orthorhombic Cs2MoO4: theory against experiment

Formation energy. Calculations give -2.201 eV/atom with r2SCAN+U+rVV10, -2.323 eV/atom with r2SCAN+rVV10, -2.118 eV/atom with HSE06 hybrid DFT, -2.265 eV/atom with r2SCANh, -2.206 eV/atom with r2SCAN+U and -2.291 eV/atom with r2SCAN meta-GGA. Measurements give -1514.6 kJ/mol, or -2.2425 eV/atom (formation enthalpy).

Density. Calculations give 4.37 g/cm³ with r2SCANh, 4.34 g/cm³ with r2SCAN+U, 4.19 g/cm³ with HSE06 hybrid DFT, 4.53 g/cm³ with r2SCAN+rVV10, 4.35 g/cm³ with r2SCAN meta-GGA and 4.52 g/cm³ with r2SCAN+U+rVV10. In the lab it is 4.36 g/cm³ (orthorhombic, ceramic, 298 K, theoretical density from X-ray lattice parameters, powder XRD) and 4.38 g/cm³ (orthorhombic, 298 K).

Volume. Calculations give 23.2 Å³/atom with r2SCAN meta-GGA, 22.31 Å³/atom with r2SCAN+rVV10, 24.08 Å³/atom with HSE06 hybrid DFT, 22.35 Å³/atom with r2SCAN+U+rVV10, 23.11 Å³/atom with r2SCANh and 23.25 Å³/atom with r2SCAN+U. Experiment gives 23.15 Å³/atom (diffraction).